DFT results

[PBE+D3(BJ)] HfPtSe4 in P2/m: lattice constant a = 5.894 Å, lattice constant b = 3.741 Å, lattice constant c = 6.101 Å, density = 8.518 g/cm³, mean distance to the nearest neighbour = 2.574 Å, β of the conventional cell = 92.27 °
[GGA-PBEsol] ordered Ge₀.₂₅Si₀.₇₅O₂ in No. 81, uniaxial ε_[100] = +3%, ε⊥ = 0: energy relative to the unstrained cell = 2.818 meV/atom, uniaxial stress, positive in tension = 2.346 GPa
[GGA-PBEsol] CuPt-ordered GaP₀.₅As₀.₅ in No. 160, (112̄0) biaxial strain, ε = -1.5%: lattice constant a = 3.887 Å, lattice constant c = 18.93 Å, density = 4.875 g/cm³, mean distance to the nearest neighbour = 2.356 Å, shortest distance from As to its first shell of neighbours = 2.397 Å, longest distance from As to its first shell of neighbours = 2.421 Å
[GGA-PBE] CsCl-type AgLi in No. 221: density of states within about 0.2 eV of the Fermi level = 0.285 states/eV per atom, shear modulus (Hill average) = 14.45 GPa, Young's modulus (Hill average) = 38.87 GPa, elastic constant C11 = 47.58 GPa, elastic constant C12 = 38.95 GPa, elastic constant C44 = 30.46 GPa
[GGA-PBEsol] In3Al3P4As2 in Cm, +0.8% biaxial strain in the (010) plane: volume = 23.9 Å³/atom
[DFT-LDA] As₂Be₂Ca in No. 164: volume = 16.8 Å³/atom
[GGA-PBEsol] Ca3SnSe4 in Pmmm (remark: doubtful): electron effective mass = 0.15 m_e
[PET-OMat-S (machine-learned potential)] Ag₃BiGaNi₃ in No. 25: formation energy = 0.12 eV/atom
[PET-OMat-S (machine-learned potential)] NbRu₄TaTi₂ in No. 123: elastic constant C44 = 79.35 GPa
[GLLB-SC] rutile (O₂Ti): calculated band gap = 3.82 eV [lab value: band gap = 3.03 eV (rutile)]
[optB88-vdW] K6NI3 in Fm-3m: calculated band gap = 0.00 eV
[HSE06@PBE] Y4MgZnS8 in F-43m, +1.5% uniaxial strain along [111]: calculated band gap = 2.17 eV
[HSE06@PBE] orthorhombic AlO₃Y: calculated band gap = 7.60 eV
[r²SCAN] HfPtSe₆V in No. 156: calculated band gap = 0.00 eV
[GGA-PBEsol] B2 MgY: lattice constant a = 3.758 Å, density = 3.542 g/cm³, mean distance to the nearest neighbour = 3.255 Å [lab value: a = 3.79 Å (CsCl type, 298 K)]
[rSCAN] Cl₆K₃P in No. 225: calculated smallest direct gap = 3.227 eV
[PET-OMat-S (machine-learned potential)] θ-TaN in P-6m2, +3.6% uniaxial strain along [0001]: energy relative to the unstrained cell = 26.47 meV/atom, uniaxial stress, positive in tension = 20.20 GPa
[DFT-LDA] C₆Ta₅W in No. 12 (remark: doubtful: it includes the strain energy of another functional's geometry): formation energy = -0.55 eV/atom
[PBEsol+D3] CdMg₄O₆Zn in No. 10, under 8 GPa pressure: calculated smallest direct gap = 2.801 eV
[PET-OMat-S (machine-learned potential)] CrCs₄F₁₂Pt in No. 166: lowest optical phonon at the zone centre (negative if imaginary) = 26.39 cm⁻¹
[r²SCAN] ordered Mg₀.₅Cd₀.₅O in No. 166: volume = 11.2 Å³/atom
[GGA-PBE] Fe2SSe in P-6m2: calculated band gap = 0.00 eV
[GGA-PBEsol] Zr2VN3 in C2/m: shortest distance from N to its first shell of neighbours = 2.115 Å, longest distance from N to its first shell of neighbours = 2.348 Å
[GGA-PBE] B₂La in No. 191: density of states within about 0.2 eV of the Fermi level = 0.562 states/eV per atom, mean Fermi velocity = 5.335 10⁵ m/s
[PET-MAD-S 1.6 (machine-learned potential)] Br₄Cu₃F₂ in No. 139: bulk modulus = 38 GPa
[GGA-PBE] CuPt-ordered In₀.₅Ga₀.₅Sb: formation energy = -0.12 eV/atom
[GGA-PBE] RbAlSiO4 in P63, +3% uniaxial strain along [11-20]: volume = 16.0 Å³/atom
[GGA-PBE] BaTiN2 in P-6m2: density of states within about 0.2 eV of the Fermi level = 0.576 states/eV per atom, mean Fermi velocity = 2.870 10⁵ m/s, spin polarisation near the Fermi level = 55.84 %, largest spin moment on one atom = 0.778 μB
[GGA-PBE] AlBi₂O₆Sc in No. 187: bulk modulus = 144 GPa
[GGA-PBE] BaO₆RuSrTi in No. 99, (110) biaxial strain, ε = -2.25%: volume = 12.3 Å³/atom
[GGA-PBE] MgLuIn3Ga3 in P-4m2 (remark: doubtful: it includes the strain energy of another functional's geometry): formation energy = -0.15 eV/atom
[GGA-PBEsol] Al₂CoNi in No. 10, (010) biaxial strain, ε = +0.75%: longest distance from Al to its first shell of neighbours = 2.702 Å, strain normal to the (010) plane = -0.641 %